PtNi3Ge2Si2 (Pm), +1% uniaxial strain along [010] by SevenNet-0 (machine-learned potential) → average volume per atom 13.7 Å³/atom
ScGa2Al5N8 (P-42m) by DFT-PBE → average volume per atom 11.4 Å³/atom
cubic W (Im-3m, No. 229) by DFT-r2SCAN → average volume per atom 16.0 Å³/atom [measured: volume = 15.85 Å³/atom (298 K, diffraction)]
rhombohedral ordered Hf0.5Ti0.5O2 (R-3m, No. 166) by DFT-r2SCAN → average volume per atom 9.9 Å³/atom
tetragonal AlSi2TaO8 (I-4m2, No. 119) by DFT-PBE → average volume per atom 10.0 Å³/atom
CsCl-type MgSc by DFT-PBEsol → average volume per atom 22.6 Å³/atom
LiVP3O10H (C2) by DFT-PBEsol → average volume per atom 14.7 Å³/atom
cubic ZrRh (Pm-3m, No. 221) by DFT-PBEsol → average volume per atom 17.2 Å³/atom [measured: volume = 17.24 Å³/atom (diffraction)]
hexagonal AlBNP (P-6m2, No. 187) by PBE+D3(BJ) → average volume per atom 15.0 Å³/atom
trigonal ordered Sn0.25Si0.75O2 (P3m1, No. 156) by DFT-PBEsol → average volume per atom 19.9 Å³/atom
AlB2N3 (P3m1) by PBE+D3(BJ) → average volume per atom 10.2 Å³/atom
tetragonal Cs2AgSbCl6 (I4/mmm, No. 139) by DFT-PBEsol → average volume per atom 29.5 Å³/atom [measured: Cs2AgSbCl6 (Fm-3m): volume = 30.32 Å³/atom (213 K, diffraction)]
orthorhombic AlW2 (Fmmm, No. 69) by DFT-r2SCAN → average volume per atom 15.5 Å³/atom
tetragonal MnZnTe2 (P-4m2, No. 115), biaxial ε_∥ = -0.75%, (001) plane by MACE-MPA-0 (machine-learned potential) → average volume per atom 31.1 Å³/atom
orthorhombic ordered Sn0.25Si0.75 (Fmm2, No. 42) by vdW-DF-cx → average volume per atom 24.7 Å³/atom
monoclinic ordered Ge0.2Si0.8 (C2/m, No. 12), uniaxial [010] strain of +1% by DFT-PBE → average volume per atom 21.1 Å³/atom
monoclinic GeSi2O6 (C2, No. 5), biaxial ε_∥ = +1%, (001) plane by rigid-ion Morse (force field) → average volume per atom 14.0 Å³/atom
trigonal MoVS4 (P-3m1, No. 164) by PBE+D3(BJ) → average volume per atom 16.9 Å³/atom
tetragonal NbFeN2 (P-4m2, No. 115) by DFT-PBE (remark: doubtful) → average volume per atom 11.4 Å³/atom
rock-salt AlAs (Fm-3m), -3% biaxial strain in the (001) plane by GFN1-xTB (tight binding) → average volume per atom 15.7 Å³/atom [measured: unstrained AlAs (F-43m): volume = 22.67 Å³/atom (diffraction)]
In2Te5 (I4/m) by DFT-PBE → average volume per atom 37.7 Å³/atom [measured: In2Te5 (C2/c): volume = 35.19 Å³/atom (diffraction)]
orthorhombic PdAuSn8 (C222, No. 21), biaxial ε_∥ = -0.75%, (001) plane by DFT-PBEsol → average volume per atom 24.0 Å³/atom
beta-quartz GeO2 by DFT-PBE → average volume per atom 16.8 Å³/atom [measured: GeO2 (P42/mnm): volume = 9.23 Å³/atom (diffraction)]
tetragonal La2MnCoSi2 (P-4m2, No. 115), biaxial ε_∥ = +1%, (001) plane by DFT-PBE → average volume per atom 20.4 Å³/atom
trigonal ordered MoSe0.25Te1.75 (P3m1, No. 156) by rev-vdW-DF2 → average volume per atom 24.7 Å³/atom
cubic CsPbBr3 (Pm-3m, No. 221), at a pressure of 0.5 GPa by PET-OMat-S (machine-learned potential) → average volume per atom 42.2 Å³/atom [measured: CsPbBr3 (Pm-3m) at ambient pressure: volume = 40.45 Å³/atom (diffraction)]
tetragonal ordered In0.5Sc0.5N (P-4m2, No. 115) by PET-OMAD-S (machine-learned potential) → average volume per atom 14.8 Å³/atom
trigonal CoZnTe2 (P3m1, No. 156) by MACE-MPA-0 (machine-learned potential) → average volume per atom 26.8 Å³/atom
rhombohedral ordered Ge0.25Si0.75 (R3m, No. 160) by DFT-PBEsol → average volume per atom 20.6 Å³/atom
cubic ordered Mg0.5Zn0.5 (Pm-3m, No. 221), at a pressure of 5 GPa by AM05 → average volume per atom 16.1 Å³/atom
NbWS2Se2 (P-6m2), +1% biaxial strain in the (0001) plane by GFN1-xTB (tight binding) → average volume per atom 17.6 Å³/atom
trigonal ordered InSe0.75S0.25 (P3m1, No. 156) by PBE+D3(BJ) → average volume per atom 28.7 Å³/atom